First-principles data

[DFT-PBE] scandium indium nitride ScInN2 in P4/mmm, #123, uniaxial strain ∥ [001]: +1.5%, transverse dimensions constant (remark: without LO-TO splitting): highest zone-center phonon frequency = 466 cm⁻¹
[PBE+D3(BJ)] aluminum gallium phosphide AlGa3P4 in R3m, #160: mean electron effective mass = 0.34 electron masses
[DFT-PBEsol] Fe2SnSi in P-6m2: volume = 15 Å³ per atom
[GFN1-xTB (tight binding)] AlB3N4 in Imm2, #44, pressure: 4.5 GPa (remark: doubtful): hole mass (harmonic mean over directions) = 1.333 m_e
[DFT (LDA)] strontium cadmium iridium oxide Sr3CdIrO6 in R-3c, #167, (0001)-plane biaxial strain: +0.8%: net magnetic moment = 0.1 μB per atom
[DFT-PBE] cubic SnCaO3: calculated band gap = 1.1 eV [measured: SnCaO3 (orthorhombic perovskite, Pnma): band gap = 4.4 eV]
[DFT (LDA)] rock-salt ZrN in Fm-3m: bulk modulus = 284 GPa [measured: bulk modulus = 216 GPa (single crystal, from measured single-crystal elastic constants)]
[DFT-HSE06] GaAlBN3 in P3m1: calculated band gap = 4.1 eV
[r2SCAN+rVV10] MoAg in P4/mmm, +2.4% biaxial strain in the (001) plane: density of states within about 0.2 eV of the Fermi level = 0.743 states/eV per atom, mean Fermi velocity = 5.853 10⁵ m/s
[PET-MAD-S 1.6 (machine-learned potential)] gallium aluminum nitride GaAlN2 in R3m, #160 (remark: without LO-TO splitting): highest zone-center phonon frequency = 721 cm⁻¹
[DFT-PBEsol] Ni-Cu compound Ni3Cu4 in C2/m, #12 (remark: doubtful): density of states within about 0.2 eV of the Fermi level = 0.836 states/eV per atom, spin polarisation near the Fermi level = -15.61 %
[CHGNet 0.3.0 (machine-learned potential)] fcc Cu: bulk modulus = 171 GPa [measured: bulk modulus = 140 GPa (cold-drawn)]